First-principles data

formula & symmetry & system & theory & computed smallest direct gap [eV] & experimental value \\
\hline
GeSeSnTe & No. 11 & 2D slab, 1 layer & LDA & 0.925 & - \\
vacancy-ordered double perovskite cesium tin(IV) bromide(111) surface & - & 12.5 Å film & HSE06@PBE & 2.706 & - \\
PbS2Sn(11-20) surface & No. 166 & 4.2 Å film & PBE & 1.611 & - \\
O4PaY & No. 141 & - & optB86b-vdW & 3.057 & - \\
α-GeSe & Pnma & sheet, 2 layers & PBE0@PBE & 2.116 & GeSe (Pnma): smallest direct gap = 1.52 eV (nanostructure, 4 layers, diffuse reflectance) \\
Bi2Sb2SeTe5(010) surface & No. 8 & 4.3 Å film & PBE & 1.177 & - \\
C2SiZr & No. 186 & - & HSE06@PBE & 1.652 & - \\
Al2As2GaN(100) surface & No. 44 & 5.7 Å film & LDA & 0.734 & - \\
F4GaRb(100) surface & No. 119 & 3.7 Å film & HSE06@PBE & 6.936 & - \\
hexagonal trisodium bismuthide(0001) surface & No. 194 & 9.6 Å film & HSE06 & 0.538 & Na3Bi (P63/mmc): band gap = 0.36 eV (film, 1 layer, 5 K, scanning tunnelling spectroscopy) \\
lithium bismuthate(11-20) surface & No. 167 & 5.5 Å film & PBE & 0.427 & bulk LiBiO3 (Pccn): optical gap = 1.63 eV (diffuse reflectance) \\
AlAs2In4Sb3(11-20) surface & No. 160 & 6.8 Å film & r2SCAN & 0.761 & - \\
elemental silicon(111) surface & - & 15.8 Å film, hydrogen-capped & HSE06@PBE & 2.284 & bulk Si (Fd-3m): smallest direct gap = 3.4 eV (298 K, at Γ) \\
chalcopyrite copper indium disulfide & No. 122 & - & HSE06 & 1.220 & band gap = 1.53 eV (chalcopyrite) \\
α-NaFeO2-type HfN2Sr & - & - & GLLB-SC & 2.177 & - \\
SnO2 & - & (001) film, about 8 Å thick, with Ge for the outermost Sn & HSE06 & 2.136 & - \\
ordered GaSe0.5S0.5 & No. 156 & - & r²SCAN+D3(BJ) & 1.751 & - \\
CdSSeZn & No. 156 & - & HSE06@PBE & 1.571 & Cd0.5Zn0.5S0.5Se0.5 (wurtzite, P63mc): band gap = 2.45 eV (film, 300 K, optical transmission) \\
Cs2GeCl6 & Fm-3m & (111) surface, 17.7 Å film & revPBE & 2.258 & - \\
MgS & - & (001) film, about 10 Å thick, with Ca for the outermost Mg & PBE & 2.595 & - \\
α-PbO2-type germanium oxide & No. 60 & - & LAK & 3.150 & GeO2 (rutile, P42/mnm): band gap = 4.68 eV \\
CdZn3O4 & Cm & (010) surface, 5.0 Å film & PBEsol & 1.319 & CdZn3O4 (alloy, P63mc): band gap = 2.46 eV (film, near-band-edge luminescence) \\
thenardite (anhydrous sodium sulfate) & - & (010)-oriented surface, 9.5 Å film & WC & 5.021 & - \\
beta-AlGaO3(100) surface & - & 17.7 Å film & HSE06@PBE & 4.764 & AlGaO3 (alloy, R-3c): band gap = 6.45 eV (film, XPS energy-loss onset) \\